First-principles data

| Formula | Space group | measured | Method | Mean atomic volume [A^3/atom] |
|---|---|---|---|---|
| dipotassium oxide | Pnma | K2O (Fm-3m): volume 22.22 Å³/atom (diffraction) | optB88-vdW | 19.8 |
| AcZn2PN4 | I-42m | - | DFT-PBEsol | 12.3 |